With DFT-PBE, we obtain for Ca2BiNbO6 (Amm2) (remark: without LO-TO splitting) a maximum zone-center phonon frequency (no LO-TO splitting) of 823 1/cm. Calculations on cubic rubidium hexabromostannate with DFT-PBEsol (remark: without LO-TO splitting) yield a maximum zone-center phonon frequency (no LO-TO splitting) of 211 1/cm. Calculations on a 2D form of hafnium disulfide with PET-OMAD-S (machine-learned potential) (remark: without LO-TO splitting) yield a maximum zone-center phonon frequency (no LO-TO splitting) of 316 1/cm. Calculations on cubic LaAlO3 (Pm-3m) with DFT-r2SCAN (remark: without LO-TO splitting) yield a maximum zone-center phonon frequency (no LO-TO splitting) of 665 1/cm. Calculations on ZnGeN2 (P3m1) with SevenNet-l3i5 (machine-learned potential) (remark: without LO-TO splitting) yield a maximum zone-center phonon frequency (no LO-TO splitting) of 726 1/cm. In experiments on ZnGeN2 (Pna21), the highest zone-centre phonon is 785.9 cm⁻¹ (single crystal, polarized micro-Raman). Calculations on rhombohedral GeSeSnTe (No. 160) (+2% axial strain in the [0001] direction) with DFT-PBE (remark: without LO-TO splitting) yield a maximum zone-center phonon frequency (no LO-TO splitting) of 169 1/cm. Calculations on trigonal ordered Mg$_{0.5}$Zn$_{0.5}$O (No. 156) (+1% biaxial strain parallel to (10$\bar{1}$0)) with DFT-PBE (remark: without LO-TO splitting) yield a maximum zone-center phonon frequency (no LO-TO splitting) of 510 1/cm. With DFT-PBE, we obtain for tetragonal lanthanum phosphate (No. 141) (remark: without LO-TO splitting) a maximum zone-center phonon frequency (no LO-TO splitting) of 980 1/cm. As measured, LaPO4 (P21/c) has a highest zone-centre phonon of 1092 cm⁻¹ (powder, 295 K, infrared absorption). With PET-OMat-S (machine-learned potential), we obtain for tetragonal CrCuN$_{2}$Rb (No. 115) (remark: without LO-TO splitting) a maximum zone-center phonon frequency (no LO-TO splitting) of 508 1/cm. With SevenNet-0 (machine-learned potential), we obtain for cubic barium zirconate (No. 221) (under an applied pressure of 9 GPa) (remark: without LO-TO splitting) a maximum zone-center phonon frequency (no LO-TO splitting) of 541 1/cm. Experiment gives BaZrO3 (cubic perovskite, Pm-3m) at ambient pressure a highest zone-centre phonon of 516 cm⁻¹ (single crystal, infrared reflectivity with Kramers-Kronig analysis). Calculations on BaPbZrSnO6 (P4mm) with SevenNet-0 (machine-learned potential) (remark: without LO-TO splitting) yield a maximum zone-center phonon frequency (no LO-TO splitting) of 697 1/cm. With DFT-PBEsol, we obtain for orthorhombic lithium tellurate (No. 63) (remark: without LO-TO splitting) a maximum zone-center phonon frequency (no LO-TO splitting) of 789 1/cm. Calculations on D03 Fe$_{3}$Ga with MACE-MPA-0 (machine-learned potential) (remark: without LO-TO splitting) yield a maximum zone-center phonon frequency (no LO-TO splitting) of 235 1/cm. Calculations on trigonal SSeW (No. 164) with CHGNet 0.3.0+D3(BJ) (machine-learned potential) (remark: without LO-TO splitting) yield a maximum zone-center phonon frequency (no LO-TO splitting) of 382 1/cm. In the lab, SSeW (Janus 2H-type monolayer, P3m1) shows a highest zone-centre phonon of 420 cm⁻¹ (monolayer, 298 K, Raman). Calculations on C54 Al$_{2}$Ru (+2% axial strain in the [100] direction) with DFT-PBEsol (remark: without LO-TO splitting) yield a maximum zone-center phonon frequency (no LO-TO splitting) of 461 1/cm. With GFN1-xTB (tight binding), we obtain for trigonal C$_{5}$HfSi$_{4}$ (No. 156) (remark: without LO-TO splitting) a maximum zone-center phonon frequency (no LO-TO splitting) of 852 1/cm. With DFT-PBE, we obtain for tetragonal zirconium monosulfide (No. 129) (-1% biaxial strain parallel to (100)) (remark: without LO-TO splitting) a maximum zone-center phonon frequency (no LO-TO splitting) of 291 1/cm. With MACE-MPA-0 (machine-learned potential), we obtain for tetragonal K$_{2}$NbO$_{6}$Ta (No. 123) (remark: without LO-TO splitting) a maximum zone-center phonon frequency (no LO-TO splitting) of 831 1/cm. Calculations on cristobalite-type boron phosphate (No. 82) with DFT-PBEsol (remark: without LO-TO splitting) yield a maximum zone-center phonon frequency (no LO-TO splitting) of 1098 1/cm. With SevenNet-0 (machine-learned potential), we obtain for orthorhombic B$_{2}$FePd (No. 38) (remark: doubtful: it relaxed to a cell whose proportions differ from the given one's by over 8%; without LO-TO splitting) a maximum zone-center phonon frequency (no LO-TO splitting) of 710 1/cm. With DFT-PBE, we obtain for α-tungsten disilicide (-2.4% biaxial strain parallel to (001)) (remark: without LO-TO splitting) a maximum zone-center phonon frequency (no LO-TO splitting) of 437 1/cm. As measured, WSi2 (I4/mmm) has a highest zone-centre phonon of 450 cm⁻¹ (film, Raman scattering). Calculations on rhombohedral zinc orthotellurate (No. 146) with MACE-MPA-0 (machine-learned potential) (remark: without LO-TO splitting) yield a maximum zone-center phonon frequency (no LO-TO splitting) of 647 1/cm. Calculations on trigonal ordered Ga$_{0.5}$In$_{0.5}$P (No. 156) with DFT (LDA) (remark: without LO-TO splitting) yield a maximum zone-center phonon frequency (no LO-TO splitting) of 372 1/cm. When Ga0.5In0.5P (alloy, F-43m) is measured, the highest zone-centre phonon is 372 cm⁻¹ (infrared transmission). With DFT-PBEsol, we obtain for CsCl-type BeNi (+0.8% biaxial strain parallel to (001)) (remark: without LO-TO splitting) a maximum zone-center phonon frequency (no LO-TO splitting) of 498 1/cm.